Computed values

Q: What does HSE06 give for NaBeN (Pnma)?
A: The calculated lowest direct bandgap is 3.02 eV.

Task: estimate the r2SCAN result for CsRbO (Pmn21).
Answer: calculated lowest direct bandgap 1.75 eV

Task: estimate the HSE06 result for Ge2SiO6 (C2/m).
Answer: calculated lowest direct bandgap 4.61 eV

Measurements on KTiNbO5 (Pnma) find a band gap of 3.6 eV (powder).
Q: What does r2SCAN give for potassium titanium niobium oxide (KTiNbO5) (Pnma, No. 62)?
A: The calculated lowest direct bandgap is 3.46 eV.

Measurements on Bi2Te2S (R-3m) find a band gap of 0.22 eV (polycrystal, from the Seebeck coefficient against temperature).
Q: What does HSE06 give for tetradymite (Bi2Te2S) (R-3m, No. 166)?
A: The calculated lowest direct bandgap is 0.84 eV.

Task: estimate the HSE06 result for Cu4NbS4Cl (P21, No. 4).
Answer: calculated lowest direct bandgap 2.60 eV

Task: estimate the r2SCAN result for strontium scandium thorium oxide (SrSc2ThO6) (P21/m, No. 11).
Answer: calculated lowest direct bandgap 4.55 eV

Task: estimate the HSE06 result for TlBF4 (F-43m, No. 216).
Answer: calculated lowest direct bandgap 7.34 eV

As measured, PbV2O6 (Pnma) has a band gap of 2.6 eV.
Task: estimate the HSE06 result for lead vanadium oxide (PbV2O6) (C2/m, No. 12).
Answer: calculated lowest direct bandgap 2.97 eV

Task: estimate the r2SCAN+rVV10 result for PbSnS2 (Pmc21).
Answer: calculated lowest direct bandgap 1.36 eV

Q: What does HSE06 give for AgBaSF (P4/nmm, No. 129)?
A: The calculated lowest direct bandgap is 2.52 eV.

Q: What does HSE06 give for PtSBr (C2/m, No. 12)?
A: The calculated lowest direct bandgap is 2.31 eV.

Q: What does HSE06 give for NaMgAlO3 (C2/m)?
A: The calculated lowest direct bandgap is 6.55 eV.

Q: What does HSE06 give for barium copper cadmium antimonide (Ba3Cu2Cd2Sb4) (P-3m1, No. 164)?
A: The calculated lowest direct bandgap is 0.77 eV.

Q: What does HSE06 give for calcium palladium iodide (Ca2PdI2) (P-3m1, No. 164)?
A: The calculated lowest direct bandgap is 1.18 eV.

Experiment gives BaS (Fm-3m) a density of 4.25 g/cm³ (given as specific gravity). Experiment gives BaS (NaCl type, Fm-3m) a smallest direct gap of 3.94 eV (single crystal, 2 K, direct gap at X point).
Q: What does HSEsol give for BaS (P63/mmc)?
A: The calculated lowest direct bandgap is 3.17 eV, the density is 4.40 g/cm3 and the decomposition energy (negative if stable) is 37 meV per atom.